r²SCAN+U run on Fe2W2O9 (space group I4/m) finished: largest atomic moment = 3.70 μB, magnetisation = 0.00 T, lead of parallel spins over the best other order = -186 meV per magnetic atom
HSE06 run on NaMnF4 (space group C2/c) finished: largest atomic moment = 3.23 μB, magnetisation = 0.00 T, lead of parallel spins over the best other order = -1 meV per magnetic atom; vs experiment: NaMnF4 (phase not stated): ordered moment = 3.52 μB (for Mn, 4 K, neutron powder diffraction)
r²SCAN+U run on chromium orthovanadate (space group C2/m) finished: largest atomic moment = 2.35 μB, magnetisation = 0.00 T, lead of parallel spins over the best other order = -9.6 meV per magnetic atom; vs experiment: CrVO4 (CrVO4 type, Cmcm): ordered moment = 2.1 μB (for Cr, neutron diffraction)
r²SCAN+rVV10 run on CuBa2O2Br2 (space group P21/m) (remark: the magnetic order is undecided) finished: largest atomic moment = 0.56 μB, magnetisation = 0.06 T, lead of parallel spins over the best other order = -0.1 meV per magnetic atom
r²SCAN+U run on MnCsF4 (space group P4/n) (remark: the magnetic order is undecided) finished: largest atomic moment = 3.29 μB, magnetisation = 0.46 T, lead of parallel spins over the best other order = 0.0 meV per magnetic atom; vs experiment: ordered moment = 4 μB (for Mn, 2.2 K, neutron powder diffraction)
r²SCAN+U run on WMnKF6 (space group P4mm) finished: largest atomic moment = 4.21 μB, magnetisation = 0.00 T, lead of parallel spins over the best other order = -37 meV per magnetic atom
r²SCAN+U run on U2Ni6O11 (space group P4/mmm) finished: largest atomic moment = 1.67 μB, magnetisation = 0.00 T, lead of parallel spins over the best other order = -68 meV per magnetic atom
r2SCAN run on NiCs3S3 (space group C2/m) finished: largest atomic moment = 1.47 μB, magnetisation = 0.00 T, lead of parallel spins over the best other order = -72 meV per magnetic atom
r2SCAN run on Mn6ZrGe5Si (space group P-6m2) finished: largest atomic moment = 2.39 μB, magnetisation = 0.00 T, size of the spin polarisation at Fermi level = 0.0 %, lead of parallel spins over the best other order = -17 meV per magnetic atom
r²SCAN+U run on Mn4O3F2 (space group Pmma) finished: largest atomic moment = 4.17 μB, magnetisation = 0.00 T, lead of parallel spins over the best other order = -109.2 meV per magnetic atom
r²SCAN+rVV10 run on Cr2Cs3H3F6 (space group R3m) finished: largest atomic moment = 2.17 μB, magnetisation = 0.00 T, lead of parallel spins over the best other order = -177 meV per magnetic atom
rev-vdW-DF2 run on Cu3Ra2O4Br2 (space group I4/mmm) (remark: the magnetic order is undecided) finished: largest atomic moment = 0.33 μB, magnetisation = 0.03 T, size of the spin polarisation at Fermi level = 52 %, lead of parallel spins over the best other order = 0.0 meV per magnetic atom
r²SCAN+U+rVV10 run on MnAsO4·H2O (space group C2/c) finished: largest atomic moment = 3.33 μB, magnetisation = 0.00 T, lead of parallel spins over the best other order = -6 meV per magnetic atom
PBE run on Rh2GdGeSi (space group I4mm) finished: largest atomic moment = 7.01 μB, magnetisation = 0.00 T, size of the spin polarisation at Fermi level = 0.0 %, lead of parallel spins over the best other order = -17 meV per magnetic atom
r2SCAN run on BaMnPb (space group P4/nmm) finished: largest atomic moment = 4.38 μB, magnetisation = 0.00 T, size of the spin polarisation at Fermi level = 0.0 %, lead of parallel spins over the best other order = -137.4 meV per magnetic atom
PBE run on Ir3USi2 (space group P6/mmm) finished: largest atomic moment = 2.14 μB, magnetisation = 0.26 T, size of the spin polarisation at Fermi level = 64 %, lead of parallel spins over the best other order = 10 meV per magnetic atom